Q: What does DFT-PBE give for NaMo3O9 (P6/mmm)?
A: The atomic volume is 14 A^3/atom.

Task: estimate the DFT-PBE result for Zn₂MgCdTe₄ (Pmm2, orthorhombic) (+3% uniaxial strain parallel to [010]).
Answer: atomic volume 33 A^3/atom

Q: What does PET-MAD-S 1.6 (machine-learned potential) give for NbHf₃O₈ (P4̄m2, tetragonal)?
A: The atomic volume is 11 A^3/atom.

Task: estimate the rVV10 result for BiOBr (Pnma).
Answer: atomic volume 23 A^3/atom
When BiOBr (P4/nmm) is measured, the volume is 20.64 Å³/atom (diffraction).

Task: estimate the GFN1-xTB (tight binding) result for ReMo₃S₈ (Pmm2, orthorhombic) (-1% (010) biaxial strain) (remark: doubtful: it relaxed to a cell whose proportions differ from the given one's by over 8%).
Answer: atomic volume 17 A^3/atom

Q: What does DFT-PBEsol give for NiMnFe₂ (P4/mmm, tetragonal) (remark: doubtful)?
A: The atomic volume is 11 A^3/atom.

Task: estimate the DFT-r2SCAN result for NiRuSi₂ (P2₁, monoclinic) (+1.6% (100) biaxial strain).
Answer: atomic volume 12 A^3/atom

Q: What does MACE-MPA-0 (machine-learned potential) give for GeSi₁₁ (P3m1, trigonal)?
A: The atomic volume is 21 A^3/atom.

Task: estimate the SevenNet-0 (machine-learned potential) result for VTaTi₂Si₄ (Pmm2, orthorhombic) (+1% (001) biaxial strain) (remark: doubtful: it relaxed to a cell whose proportions differ from the given one's by over 8%).
Answer: atomic volume 15 A^3/atom

Task: estimate the DFT-PBE result for Zn₄Fe₂GeSi (P3̄m1, trigonal).
Answer: atomic volume 15 A^3/atom

Task: estimate the PET-MAD-S 1.6 (machine-learned potential) result for HfZrTi2Si8 (Cm) (at 4 GPa).
Answer: atomic volume 15 A^3/atom

Q: What does DFT-PBEsol give for cubic Cs3Sb (Fm-3m) (at 0.5 GPa)?
A: The atomic volume is 44 A^3/atom.

Q: What does PET-OMAD-S (machine-learned potential) give for tetragonal ZrOS?
A: The atomic volume is 13 A^3/atom.
Measurements on ZrOS (P213) find a volume of 15.40 Å³/atom (diffraction).

Task: estimate the CHGNet 0.3.0 (machine-learned potential) result for Si₂CGe (Cm, monoclinic) (-1% (001) biaxial strain) (remark: doubtful: it relaxed to a cell whose proportions differ from the given one's by over 8%).
Answer: atomic volume 15 A^3/atom

Task: estimate the DFT-PBEsol result for BAl3Sb4 (Pmm2).
Answer: atomic volume 25 A^3/atom

Q: What does DFT-PBEsol give for Hg₅S₄Se (I4̄m2, tetragonal)?
A: The atomic volume is 26 A^3/atom.

Task: estimate the PET-OMAD-S (machine-learned potential) result for BaAg2ZrTe4 (Cmm2) (-0.5% uniaxial strain along [010]).
Answer: atomic volume 33 A^3/atom

Q: What does DFT-PBEsol give for Ta4C3 (R3m)?
A: The atomic volume is 12 A^3/atom.

Q: What does DFT-PBEsol give for Ti₄Si₃Ge (Pmmm, orthorhombic) (-1% (010) biaxial strain)?
A: The atomic volume is 14 A^3/atom.

Q: What does DFT-PBEsol give for Ca2ZrTiO6 (Fm-3m)?
A: The atomic volume is 12 A^3/atom.

Q: What does PET-OMAD-S (machine-learned potential) give for ScTlRb₂Cl₆ (Fm3̄m, cubic)?
A: The atomic volume is 32 A^3/atom.

Task: estimate the DFT-PBEsol result for Sn₈Cu₅Au₃ (Pm, monoclinic) (+1% uniaxial strain parallel to [001]).
Answer: atomic volume 20 A^3/atom

Q: What does DFT-PBEsol give for Al₈Cu₂NiTi (P422, tetragonal) (-2.4% (110) biaxial strain)?
A: The atomic volume is 15 A^3/atom.

Task: estimate the DFT-PBE result for TiHfGe₂Si₂ (F222, orthorhombic) (-1.6% (010) biaxial strain).
Answer: atomic volume 16 A^3/atom

Q: What does MACE-MPA-0 (machine-learned potential) give for tetragonal AuCsBr₃ perovskite (I4/mmm, tetragonal)?
A: The atomic volume is 38 A^3/atom.

Task: estimate the DFT-PBE result for W2TiGeSi5 (I4mm).
Answer: atomic volume 14 A^3/atom

Q: What does MACE-MPA-0 (machine-learned potential) give for FeCo3 (Cmmm)?
A: The atomic volume is 11 A^3/atom.

Task: estimate the DFT-PBEsol result for In₂Sc₃N₅ (I4/mmm, tetragonal) (-2% (001) biaxial strain).
Answer: atomic volume 11 A^3/atom

Q: What does EAM (force field) give for Co3Pt2Ni3 (P-4m2) (+1% biaxial strain in the (001) plane)?
A: The atomic volume is 12 A^3/atom.

Q: What does DFT-PBEsol give for Zr3CN (R-3) (-2% biaxial strain in the (0001) plane)?
A: The atomic volume is 14 A^3/atom.

Task: estimate the PBE+D3(BJ) result for ZnGa2Se4 (Aem2).
Answer: atomic volume 24 A^3/atom

Q: What does PBE+D3(BJ) give for K2AgLuCl6 (Fm-3m) (at 4 GPa)?
A: The atomic volume is 26 A^3/atom.